| Compound | Symmetry | Case | experiment | Method | Remark | Result |
|---|---|---|---|---|---|---|
| Y2SiWO8 | I-4 | - | - | optB86b-vdW+U | - | calculated smallest direct gap 3.050 eV |
| CoIrRu4Si2 | P-4m2 | - | - | BLYP | - | density of states within about 0.2 eV of the Fermi level 1.129 states/eV per atom; spin polarisation near the Fermi level -15.80 %; largest spin moment on one atom 0.984 μB |
| Zn3Hg3Se4Te2 | Cm | - | - | r²SCAN | doubtful: the gap is so narrow that the bands may be inverted | mean electron effective mass 0.04 electron masses |
| L12 Co3Ti | - | biaxially strained by +3% in the (110) plane | - | MVS | doubtful | net magnetic moment 0.70 μB per atom |
| Sc3As2Se | P63/mmc | - | - | HSE06 | doubtful: it includes the strain energy of another functional's geometry | formation energy -1.72 eV per atom |
| C40 VSi2 | - | - | - | PBEsol+DMFT | - | largest lasting moment of a d shell in the paramagnet 0.218 μB; largest instantaneous moment of a d shell 1.831 μB; mass enhancement of the quasiparticles 1.216 |
| Fe | Fm-3m | ↑↑↓↓ | Fe (Im-3m): volume 11.78 Å³/atom (diffraction) | r²SCAN | doubtful | volume 11.6 Å³ per atom |
| CuBC4N4 | P-43m | biaxially strained by -2% in the (110) plane | - | r²SCAN | - | calculated band gap 3.41 eV |
| AgCo2Zr2 | Immm | - | - | PET-OMat-S (machine-learned potential) | without LO-TO splitting | highest zone-center phonon frequency 264 cm⁻¹ |
| Ge2Cd2STe3 | P4/mmm | - | - | r²SCAN | - | formation energy -0.23 eV per atom |
| Pb3CdSe2Te2 | R-3m | +1.5% biaxial strain in the (11-20) plane | - | B3PW91 | - | calculated band gap 1.36 eV |
| In5SrO8 | F-43m | - | - | MACE-MPA-0 (machine-learned potential) | - | shear modulus (Hill average) 33.02 GPa; Young's modulus (Hill average) 90.21 GPa; elastic constant C11 144.6 GPa; elastic constant C12 96.28 GPa; elastic constant C44 40.72 GPa; Poisson's ratio (Hill average) 0.366 |